Computed values

InGaTiAs<sub>3</sub> in P3m1, trigonal | WC (remark: doubtful: it includes the strain energy of another functional's geometry) | formation energy -0.18 eV/atom
In<sub>4</sub>PAs<sub>2</sub>Sb in Pmm2, orthorhombic | r²SCAN+rVV10 (remark: doubtful: it includes the strain energy of another functional's geometry) | formation energy -0.29 eV/atom
ZrTi3O8 in C222 | PBE (remark: doubtful: it includes the strain energy of another functional's geometry) | formation energy -3.14 eV/atom
gallium arsenide in P6<sub>3</sub>/mmc, hexagonal | PET-MAD-S 1.6 (machine-learned potential) | formation energy 0.01 eV/atom [measured: GaAs (F-43m): formation enthalpy -71 kJ/mol (298 K)]
SnZnSe<sub>2</sub> in P4mm, tetragonal | rev-vdW-DF2 | formation energy -0.25 eV/atom
WNb2CN2 in P3m1, #156 | SevenNet-0 (machine-learned potential) | formation energy -0.45 eV/atom
MgZnO2 in R3m | PBE | formation energy -2.03 eV/atom
Co2WReO8 in P2 | PBEsol (remark: doubtful: it includes the strain energy of another functional's geometry) | formation energy -1.52 eV/atom
CoVS<sub>4</sub> in Cmmm, orthorhombic | LDA | formation energy -0.68 eV/atom
α-cristobalite silica in P4<sub>1</sub>2<sub>1</sub>2, tetragonal | PBE | formation energy -2.73 eV/atom [measured: formation enthalpy -908.3 kJ/mol (298 K)]
BaFe<sub>2</sub>PbO<sub>6</sub> in P4/mmm, tetragonal | PBEsol (remark: doubtful: it includes the strain energy of another functional's geometry) | formation energy -1.63 eV/atom
YMn3Nb3Ge6 in P6mm | AM05 (remark: doubtful: it includes the strain energy of another functional's geometry) | formation energy -0.37 eV/atom
HfZr<sub>4</sub>S<sub>10</sub> in I4/m, tetragonal | PBEsol | formation energy -1.33 eV/atom
Y<sub>4</sub>PO<sub>4</sub>Cl in P2/m, monoclinic | PBE | formation energy -3.03 eV/atom
Ge<sub>2</sub>PbC<sub>3</sub> in P3m1, trigonal | PBEsol | formation energy 0.92 eV/atom
YAl<sub>3</sub>N<sub>4</sub> in Pm-3m, cubic | r2SCAN | formation energy -1.08 eV/atom
ScAl<sub>4</sub>BN<sub>6</sub> in P3m1, trigonal | optB88-vdW (remark: doubtful: it includes the strain energy of another functional's geometry) | formation energy -1.48 eV/atom
ZrHfPtSe<sub>6</sub> in R3, rhombohedral | rev-vdW-DF2 | formation energy -0.96 eV/atom
Ba<sub>2</sub>PbSnO<sub>6</sub> in P4/mmm, tetragonal | PBE | formation energy -1.91 eV/atom
InGaSSe in P3m1, trigonal | PBE+D3(BJ) | formation energy -0.57 eV/atom
tantalum nitride in P6<sub>3</sub>/mmc, hexagonal | LDA (remark: doubtful: it includes the strain energy of another functional's geometry) | formation energy -1.60 eV/atom [measured: TaN (phase not stated): formation enthalpy -59 kcal/mol (298 K)]
PtAg<sub>6</sub>CuAl<sub>8</sub> in Pmmm, orthorhombic | r2SCAN (remark: doubtful: it includes the strain energy of another functional's geometry) | formation energy -0.12 eV/atom
Ca<sub>2</sub>ZrHfO<sub>6</sub> in R3m, rhombohedral | WC (remark: doubtful: it includes the strain energy of another functional's geometry) | formation energy -3.28 eV/atom
MoMnB2 in I-4m2, #119 | MACE-MPA-0 (machine-learned potential) | formation energy -0.45 eV/atom
MnNi<sub>2</sub>Sb in P4<sub>2</sub>/mmc, tetragonal | PET-OMat-S (machine-learned potential) (remark: not the ground state) | formation energy 0.00 eV/atom
Ti<sub>3</sub>Co<sub>3</sub>PbSi<sub>2</sub> in P-62m, hexagonal | optB86b-vdW | formation energy -0.48 eV/atom
TiWN in Cm, monoclinic | PET-MAD-S 1.6 (machine-learned potential) | formation energy -0.93 eV/atom
InGaP<sub>2</sub> in P3m1, trigonal | PBEsol | formation energy -0.26 eV/atom
InSb3Te6, sheet | PBE | formation energy -0.15 eV/atom
TaNbB<sub>2</sub> in R-3m, rhombohedral | MACE-MPA-0 (machine-learned potential) | formation energy -0.63 eV/atom
AgNdO<sub>2</sub> in I4<sub>1</sub>/amd, tetragonal | r2SCAN | formation energy -2.27 eV/atom
TlCu<sub>3</sub>HfSe<sub>4</sub> in P-43m, cubic | r2SCAN (remark: doubtful: it includes the strain energy of another functional's geometry) | formation energy -0.52 eV/atom